{"formula": "TaPt", "sg": "Amm2", "case": "on the lattice of MoPt", "xc": "r2SCAN meta-GGA", "⟨d_NN⟩ [Å]": 2.687, "⟨d_NN⟩ (Ta site, 12-fold coordination) [Å]": 2.790}
{"formula": "WMo2", "sg": "P-1", "case": "+1.5% biaxial strain in the (010) plane", "xc": "HISS", "V/N [A^3/atom]": 15.8}
{"formula": "scandium(II) oxide (ScO)", "sg": "P6_3/mmc, hexagonal", "xc": "LAK", "N(E) within ~0.2 eV of E_F [states/eV per atom]": 0.335}
{"formula": "LaCuAl6", "sg": "P4/mmm, tetragonal", "xc": "LAK", "remark": "doubtful: it includes the strain energy of another functional's geometry", "E_form [eV/atom]": -0.32}
{"formula": "CaAuF5", "sg": "P-1, triclinic", "case": "+1% biaxial strain in the (001) plane, other dimensions held", "xc": "GGA-PBEsol", "static ε_r": 5.5}
{"formula": "Cd6Te5Se", "sg": "Cm, monoclinic", "case": "+2.25% biaxial strain in the (010) plane, other dimensions held", "xc": "GGA-PBEsol", "energy relative to the unstrained structure [meV per atom]": 9.528, "average of the two in-plane principal stresses (tension taken as positive) [GPa]": 1.954}
{"formula": "Ga2AlB2Sb5", "sg": "R3m", "xc": "GGA-PBEsol", "E_form [eV/atom]": 0.23}
{"formula": "PdCu2", "sg": "C2/m, monoclinic", "xc": "optPBE-vdW", "N(E) within ~0.2 eV of E_F [states/eV per atom]": 0.329}
{"formula": "AuAlTe2", "sg": "I-42d, tetragonal", "xc": "DD-r2SCANH", "calculated minimum direct energy gap [eV]": 1.202}
{"formula": "CaRu2GeAs", "sg": "I4mm", "xc": "GGA-PBEsol", "C33 [GPa]": 166.3, "C44 [GPa]": 51.73, "Poisson's ratio ν_H in the Hill approximation": 0.281, "longitudinal sound velocity v_l (polycrystalline) [km s⁻¹]": 5.251, "transverse wave speed c_T in a polycrystalline solid [km s⁻¹]": 2.897, "Debye characteristic temperature from elastic data [K]": 369.2}
{"formula": "Cs2NiF5", "sg": "P4/mmm, tetragonal", "xc": "GGA-PBEsol", "bulk modulus [GPa]": 26}
{"formula": "PdNi2Ge4", "sg": "R-3m, rhombohedral", "xc": "GGA-PBEsol", "lowest zone-centre optic mode frequency (negative when imaginary) [cm-1]": 81.34}
{"formula": "V2Ru3Zn", "sg": "P4/mmm, tetragonal", "xc": "r2SCAN meta-GGA", "lattice parameter a [Å]": 2.992, "length of lattice vector c [Å]": 8.959, "ρ_calc [g/cm³]": 9.743, "⟨d_NN⟩ [Å]": 2.543}
{"formula": "rhombohedral elemental bismuth", "sg": "R-3m, rhombohedral", "xc": "GGA-PBEsol", "C33 [GPa]": 43.21, "C44 [GPa]": 10.79, "Poisson's ratio ν_H in the Hill approximation": 0.334, "longitudinal sound velocity v_l (polycrystalline) [km s⁻¹]": 2.408, "transverse wave speed c_T in a polycrystalline solid [km s⁻¹]": 1.203, "Debye characteristic temperature from elastic data [K]": 123.5, "experiment": "C33 = 38.2 GPa (single crystal, 295 K), C44 = 13.5 GPa (4.2 K, ultrasonic pulse echo), Poisson's ratio = 0.33 (polycrystal, 295 K), longitudinal speed of sound = 2200 m/s (polycrystal), transverse speed of sound = 1140 m/s (α-As type), Debye temperature = 119 K (low-temperature value)"}
{"formula": "BaPdSnSi2", "sg": "I4mm", "xc": "SevenNet-l3i5 (machine-learned potential)", "V/N [A^3/atom]": 22.9}
{"formula": "Ta2WMoN4", "sg": "Pmm2", "xc": "r2SCAN meta-GGA", "V/N [A^3/atom]": 10.4}